Computed values

| compound | symmetry | system | functional | remark | result | measured |
|---|---|---|---|---|---|---|
| yttrium scandium boride YScB₄ | P6/mmm | - | r2SCAN meta-GGA | - | average volume per atom 11.1 Å^3/atom | - |
| MgMoIr₂ intermetallic | P4/mmm | - | DFT (PBEsol) | doubtful | room-temperature resistivity 11.7 micro-ohm cm | - |
| lutetium gallium aluminum oxide LuGa₂AlO₆ | R3̄ | - | MACE-MPA-0 (machine-learned potential) | - | shear modulus (VRH average) 86.06 GPa; Hill-averaged Young's modulus 219.0 GPa; elastic stiffness coefficient c11 343.4 GPa; elastic stiffness coefficient c12 133.6 GPa; elastic stiffness coefficient c13 69.99 GPa; elastic stiffness coefficient c33 247.9 GPa | - |
| Mg3STe2 | P-3m1 | +2% biaxial strain in the (10-10) plane | r2SCAN meta-GGA | - | average volume per atom 23.9 Å^3/atom | - |
| BaScAu2Ga2 | P-3m1 | - | HSE06 hybrid DFT | without LO-TO splitting | highest-frequency Γ mode without LO–TO splitting 215 1/cm | - |
| SrRhSi3 | I4mm | - | rev-vdW-DF2 | - | average volume per atom 18.2 Å^3/atom | - |
| V₄As₂CN | P3̄m1 | - | DFT (PBEsol) | - | computed Eg 0.00 eV | - |
| MgTlO₆Cl | P312 | - | r2SCAN meta-GGA | - | formation enthalpy -0.39 eV per atom | - |
| CaAsN | P2₁/m | - | HSE06 hybrid DFT | - | B0 66 GPa | - |
| vanadium iron cobalt germanide VFeCoGe | F4̄3m | on the lattice of VFeCoSi | DFT (PBEsol) | - | magnetization M 0.48 μB/atom | unstrained VFeCoGe (alloy, Im-3m): saturation moment per atom 0.4481 μB (100 K, magnetization isotherm to 3 T) |
| In₂Sb₂S₃Se₃ | R3m | - | PET-OMat-S+D3(BJ) (machine-learned potential) | - | average volume per atom 24.3 Å^3/atom | - |
| Cs₆Au₂IBr₃ | C2 | - | HLE16 | - | relative permittivity εr (electronic contribution, averaged over directions) 2.380; isotropically averaged refractive index n(λ → ∞) 1.543 | - |